At the vdW-DF level, CaSc2Cu3 (space group #123) shows a calculated Eg of 0.00 eV.
At the LAK level, GaBNP (space group #156) ((0001)-plane biaxial strain: -1.2%) shows a calculated Eg of 1.08 eV.
At the DFT-HSE06 level, ordered K0.5Na0.5CuSe (space group #164) (under biaxial strain of -3% in the (0001) plane, other dimensions fixed) shows a calculated Eg of 1.31 eV.
According to GW (G₀W₀@HSE06), Na4BaP2 (space group #166) has a calculated Eg of 1.71 eV.
Experiment gives CuSbS2 (Pnma) an optical gap of 1.4 eV (taken as an indirect edge, at an unstated temperature, by diffuse reflectance, on a powder). At the DD-r2SCANH level, chalcostibite CuSbS2 ((001)-plane biaxial strain: -0.8%) shows a calculated Eg of 1.61 eV.
At the DFT-PBEsol level, LaYS2 (space group #160) shows a calculated Eg of 0.00 eV.
According to DFT-HSE06, Cu2GaZn3 (space group P-4m2) (on the lattice of Cu2GaAl3) has a calculated Eg of 0.00 eV.
At the rSCAN level, PtPN (space group #198) shows a calculated Eg of 1.59 eV.
At the DFT-r2SCAN level, IrAsO4 (space group #109) shows a calculated Eg of 0.00 eV.
According to mBEEF, YSeO3F (space group #11) has a calculated Eg of 4.67 eV.
At the HSEsol level, FeMn4Ge3 (space group #123) shows a calculated Eg of 0.00 eV.
At the TASK level, Sr2CN2F2 (space group #164) shows a calculated Eg of 6.57 eV.
According to evGW0@r2SCAN, ordered Si0.5Ge0.5TeI (space group #2) has a calculated Eg of 1.72 eV.
According to r2SCAN+D3(BJ), ordered Cs1.5Rb0.5AuAs0.5P0.5 (space group #6) has a calculated Eg of 1.01 eV.
At the HISS level, cubic CaGeO3 perovskite shows a calculated Eg of 4.12 eV.
According to TM, RhPt2Al2 (space group #12) has a calculated Eg of 0.00 eV.
At the sX-LDA level, B3P2Sb (space group #156) ((0001)-plane biaxial strain: +0.75%) shows a calculated Eg of 0.58 eV.
At the GW (G₀W₀@r2SCAN) level, B5As2Sb3 (space group Imm2) shows a calculated Eg of 1.26 eV.
According to PBEsol+DMFT, L10 IrMn (space group P4/mmm) (+0.75% uniaxial strain along [001]) has a calculated Eg of 0.00 eV.
At the mBJ level, Sr2ZnAsSb (space group #11) shows a calculated Eg of 1.01 eV.
In experiments on PtMn (P4/mmm), the band gap is 0 eV (metallic, no gap). According to HSEsol, L10 PtMn has a calculated Eg of 0.00 eV.
According to DFT-HSE06, SnSiS4 (space group I-4) has a calculated Eg of 3.57 eV.
According to rev-vdW-DF2, Cu2TlAlSe2S2 (space group #1) (remark: doubtful: the gap is so narrow that the bands may be crossed or inverted) has a calculated Eg of 0.08 eV.
At the WC level, AuAg (space group #227) shows a calculated Eg of 0.00 eV.
At the DD-RSH-CAM level, In2Al2PAs3 (space group P3m1) (+2.4% biaxial strain in the (10-10) plane, other dimensions held) shows a calculated Eg of 1.15 eV.
According to DFT-HSE06, ordered CaS0.5Se0.5 (space group #166) (uniaxial strain ∥ [0001]: +1.5%) has a calculated Eg of 3.09 eV.
At the DFT-HSE06 level, MnSeF (space group P3m1) (+1.5% shear strain between [11-20] and [1-100]) shows a calculated Eg of 0.00 eV.
According to optB88-vdW, Hf4TaW3Si4 (space group #121) has a calculated Eg of 0.00 eV.
According to SOGGA, ordered W0.25Mo0.75Te2 (space group #44) has a calculated Eg of 0.76 eV.
According to GAM, Ta4CoSi (space group #97) has a calculated Eg of 0.00 eV.
At the DFT-HSE06 level, HfTiMnRh (space group #99) shows a calculated Eg of 0.00 eV.
According to DFT-r2SCAN, CaAs2O6 (space group #162) has a calculated Eg of 4.40 eV.